DFT results

Calculations on 1T-hafnium disulfide (space group P-3m1) with optB88-vdW yield an elastic modulus C33 of 41.42 GPa and an elastic modulus C44 of 10.55 GPa. With PBEsol+D3, we obtain for Mg4Zn3O7 (space group R3m) (at 8 GPa) an average electron effective mass of 0.32 m_e. With HSE06@PBE, we obtain for CaAl2HfO6 (space group Imm2) (+2.4% uniaxial strain along [100], other dimensions held) a computed band-gap energy of 6.01 eV. Calculations on Bi3Fe2CoO9 (space group C2/m) with r2SCAN meta-GGA yield a net magnetization of 0.00 μB per atom. Calculations on IrCoNi2Si4 (space group Pm) (-1.5% biaxial strain in the (001) plane) with DFT (PBEsol) yield a DOS within ~0.2 eV of EF of 0.348 states/eV per atom, a ΔE vs. the undeformed cell of 6.108 meV per atom and a direction-averaged in-plane stress σip (positive for tension) of -5.195 GPa. Calculations on titanium orthosilicate (space group Cmmm) with r2SCAN meta-GGA (remark: without LO-TO splitting) yield a top zone-centre optical mode of 874 1/cm. With revTPSS, we obtain for AsTe (space group Fm-3m) (-0.5% biaxial strain in the (001) plane) a DOS within ~0.2 eV of EF of 0.519 states/eV per atom, a mean Fermi speed of 15.22 10⁵ m/s, a ΔE vs. the undeformed cell of 0.638 meV per atom and a direction-averaged in-plane stress σip (positive for tension) of -0.786 GPa. With DFT (PBEsol), we obtain for Hf2ZrMoN4 (space group P3m1) (at 2.5 GPa) a ΔV/V0 of -0.897 %. With Stillinger-Weber (force field), we obtain for Hg3ZnCdSeTe4 (space group Cm) (+1.6% biaxial strain in the (010) plane) a V/N of 31.9 Å3/atom. Calculations on lithium indium oxide (space group P4_12_12) with DFT-LDA yield an average electron effective mass of 0.33 m_e. With DFT (PBEsol), we obtain for YMnCo (space group Imma) (+1% biaxial strain in the (001) plane) a maximum first-shell bond length around cobalt of 3.008 angstrom and a (001) out-of-plane strain of -1.054 %. With HSE06@PBE, we obtain for Li6AsO5Cl (space group F-43m) (+2.25% biaxial strain in the (001) plane) a computed Eg (direct) of 5.539 eV. Calculations on BaSrZr2O6 (space group Amm2) (+4.5% shear strain between [010] and [001]) with DFT (PBE) (remark: doubtful) yield a direction-averaged hole mass mh (harmonic mean) of 1.807 m_e. Calculations on TaCo3 (space group P3m1) (at 5 GPa) with DFT (PBEsol) (remark: doubtful) yield a degree of spin polarisation around EF of -14.41 % and a largest single-site spin moment (m_max) of 0.887 μB. With r2SCAN meta-GGA, we obtain for TaW2Mo (space group Pmmm) a DOS within ~0.2 eV of EF of 0.379 states/eV per atom and a mean Fermi speed of 7.837 10⁵ m/s. With PBE+D3(BJ), we obtain for beta-gallium(II) sulfide (space group P6_3/mmc) a bulk modulus K of 35 GPa. Experimentally, GaS (P63/mmc) has a bulk modulus of 37 GPa. Calculations on aluminum tantalate (space group C2/m) with r2SCAN meta-GGA yield a unit cell dimension a of 12.14 angstrom, a b-axis length of 3.781 angstrom, a c of 6.463 angstrom, a volumetric mass density of 6.390 g/cc, an average distance from each atom to its closest neighbor of 1.864 angstrom and a ∠(a, c) of the conventional cell of 107.7 deg. Measurements on it find a = 12.135, b = 3.776, c = 6.449 Å (database entry for the structure in Z. Anorg. Allg. Chem. 596, on the paper's own axes). Measurements on AlTaO4 (alumotantite, Pbcn) find a density of 7.47 g/cm³. With MS2, we obtain for Si2GeSn (space group P-4m2) (-2% biaxial strain in the (001) plane) a V/N of 23.5 Å3/atom. Calculations on Ge2SiN4 (space group Cc) (-0.75% biaxial strain in the (001) plane) with DFT (PBEsol) yield a V/N of 10.6 Å3/atom. Calculations on a two-dimensional (2D) nanosheet of Sn2SeTe (on the lattice of Ge2SeTe) with DFT-LDA (remark: doubtful: the cells may differ in a second way, such as a distortion that only some of them made, so their differences needn't come from the stated change) yield a DOS within ~0.2 eV of EF of 0.133 states/eV per atom. Calculations on CrFePtPd (space group Pmm2) (+2.25% shear strain between [001] and [010]) with vdW-DF-cx yield a DOS within ~0.4 eV of EF of 0.940 states/eV per atom and a largest single-site spin moment (m_max) of 2.874 μB. With DFT (PBE), we obtain for MnS (space group P63/mmc) (at 10 GPa) a DOS within ~0.2 eV of EF of 0.432 states/eV per atom and a largest single-site spin moment (m_max) of 2.188 μB. In experiments on MnS (α, Fm-3m) at ambient pressure, the ordered moment is 5 μB (for Mn, low temperature, neutron diffraction). Calculations on In5GaN3As3 (space group Cm) with PET-MAD-S 1.6 (machine-learned potential) yield a lowest optical phonon frequency at Γ (imaginary shown as negative) of 53.90 1/cm. With PET-MAD-S 1.6 (machine-learned potential), we obtain for Na2YAuCl6 (space group Fm-3m) a heat of formation of -1.69 eV/atom.